Simulation summary

| compound | symmetry | case | method | atomic volume [Å^3/atom] | expt. |
|---|---|---|---|---|---|
| GeSi₂O₆ | C222 | uniaxial strain ε = -0.8% along [001] | PET-OMat-S (machine-learned potential) | 14.9 | - |
| SrLi₂Ga | R-3m | - | r2SCAN | 24.4 | - |
| GeSSe | P3m1 | - | r2SCAN+rVV10 | 21.4 | - |
| 3R-WS₂ | R3m | - | GFN1-xTB (tight binding) | 16.9 | volume = 17.74 Å³/atom (diffraction) |
| InAlPSb | P3m1 | - | PBE | 27.9 | - |
| Zn₃SO₂ | Cmc2₁ | +0.5% biaxial strain parallel to (001) | PBE | 14.7 | - |
| LuBiAl₂O₆ | Fm-3m | under 3 GPa pressure | PBEsol | 10.0 | - |
| InAl₂P₃ | Pmm2 | -3.6% biaxial strain parallel to (010) | PBE | 21.5 | - |
| CuMnV2Se7 | C2 | - | PBEsol | 22.6 | - |
| Ta₂Nb₂CrWN₆ | P-6 | - | PET-OMat-S (machine-learned potential) | 11.1 | - |
| Zr3Ti3C2N4 | Cm | +2% uniaxial strain along [010] | PET-MAD-S 1.6 (machine-learned potential) | 11.2 | - |
| InCrF4 | P-43m | - | PBE | 21.8 | - |